Calculated properties

| Compound | Symmetry | Case | Functional | Theoretical band gap [eV] | lab value |
|---|---|---|---|---|---|
| cubic Mg$_2$SiSe$_4$ | Fd$\bar{3}$m | - | HSEsol | 0.88 | - |
| Al2AsP | P-4m2 | 1 + 1 superlattice | HSE06@PBE | 1.92 | - |
| AlB3N4 | P-43m | +1.12% shear strain between [110] and [001] | GGA-PBE | 3.52 | - |
| Ga | Cmce | +1% uniaxial strain along [100] | GGA-PBE | 0.00 | unstrained Ga (Cmce): band gap = 0 eV (a metal, no gap) |
| trigonal ordered In$_{0.5}$Al$_{0.5}$N | P3m1 | (0001) biaxial strain, ε$_∥$ = +1.6%, ε$_⊥$ = 0 | GW (G0W0@PBE) | 1.80 | In0.5Al0.5N (alloy, wurtzite, P63mc): optical gap = 2.56 eV (film, sputtered on sapphire, degenerate n-type 10^20-10^21 cm-3, Burstein-Moss shifted) |
| tetragonal GaAl$_2$BN$_4$ | I$\bar{4}$2m | (100) biaxial strain, ε$_∥$ = +1.6%, ε$_⊥$ = 0 | GGA-PBEsol | 2.95 | - |
| tetragonal MgZn$_2$SSe$_2$ | I$\bar{4}$m2 | - | GGA-PBEsol | 1.83 | - |
| AlB2-type titanium diboride | P6/mmm | -1% biaxial strain parallel to (0001) | GGA-PBEsol | 0.00 | unstrained TiB2 (P6/mmm): band gap = 0 eV (a metal, no gap) |
| antiperovskite Sr3NSb | Pm-3m | - | HSE06@PBE | 1.15 | optical gap = 1.15 eV (at an unstated temperature, by diffuse reflectance, on a powder) |
| zinc-blende gallium phosphide | F$\bar{4}$3m | - | HSE06@PBE | 2.25 | band gap = 2.34 eV (zinc blende, 10 K) |
| tetragonal mercury zinc sulfide HgZn$_2$S$_3$ | I$\bar{4}$m2 | - | PBE0@PBE | 2.72 | - |
| α-cristobalite silica | P4$_1$2$_1$2 | - | PBE0@PBE | 8.17 | SiO2 (phase not stated): band gap = 9.0 eV (indirect) |
| zinc-blende aluminum phosphide | - | +3% biaxial strain parallel to (001) | GW (G0W0@PBE) | 1.97 | unstrained AlP (zincblende, F-43m): band gap = 2.45 eV (298 K, indirect) |
| InTe | Fm-3m | at 1.5 GPa | LDA | 0.00 | InTe (I4/mcm) at ambient pressure: band gap = 0.22 eV (polycrystal, optical absorption) |
| InAlO3 | R3m | - | HSE06 | 3.94 | - |
| magnesite (MgCO3) | R-3c | - | GLLB-SC | 8.51 | - |
| rhombohedral AlBAs$_2$ | R3m | - | HSE03 | 0.92 | - |
| B2 RuAl | Pm-3m | +0.8% uniaxial strain along [110] | r²SCAN | 0.00 | unstrained RuAl (Pm-3m): band gap = 0 eV (metallic, no gap) |
| MoSi2-type OsAl$_2$ | - | +1% biaxial strain parallel to (110) | LDA | 0.18 | - |
| hexagonal vanadium nitride | P$\bar{6}$2m | - | WC | 0.00 | VN (NaCl type, Fm-3m): band gap = 0 eV (a metal, no gap) |
| rock-salt calcium sulfide | Fm$\bar{3}$m | - | PBE0 | 4.03 | band gap = 4.41 eV |
| ferroelectric LiNbO3 | R3c | - | HSE06@PBE | 5.45 | optical gap = 3.78 eV |
| zinc-blende gallium arsenide | F$\bar{4}$3m | - | GGA-PBE | 0.15 | band gap = 1.42 eV (300 K) |
| rhombohedral Zr$_2$CN | R$\bar{3}$m | - | rev-vdW-DF2 | 0.00 | - |